L12 GaPt3 (Pm-3m) by DFT-r2SCAN => ΔHf -0.5 eV per atom; vs expt.: formation enthalpy = -165 kJ/mol (powder, direct synthesis calorimetry at 1373 K)
ZrCl3 (zirconium(III) chloride) (P6_3/mcm) by r²SCAN+rVV10 => ΔHf -2.1 eV per atom; vs expt.: ZrCl3 (phase not stated): formation enthalpy = -170.7 kcal/mol (298 K)
potassium lithium telluride (KLiTe) (F-43m) by r²SCAN+rVV10 => ΔHf -1.1 eV per atom
potassium tin sulfide (KSnS) (P-3m1) by r²SCAN+rVV10 => ΔHf -0.8 eV per atom
Hg3Ga2Te5Cl2 (Amm2) by vdW-DF-cx => ΔHf -0.4 eV per atom
rubidium chloride (RbCl3) (I4/mcm) by r²SCAN+rVV10 => ΔHf -1.3 eV per atom
PtSi2As2 (Pmmn) by DFT-r2SCAN => ΔHf -0.2 eV per atom
Li6Si2O7 (hexalithium disilicate) (P-42_1m) by DFT-r2SCAN => ΔHf -2.6 eV per atom
lanthanum nickel rhodium germanide (LaNi2Rh2Ge) (Cmmm) by DFT-r2SCAN => ΔHf -0.6 eV per atom
P2S6Ti (R3) by r²SCAN+rVV10 => ΔHf -0.7 eV per atom
rubidium zirconium chloride (RbZrCl5) (C2/m) by r²SCAN+rVV10 => ΔHf -2.2 eV per atom
Zr2SnSb3 (P-4m2) by DFT-r2SCAN => ΔHf -0.6 eV per atom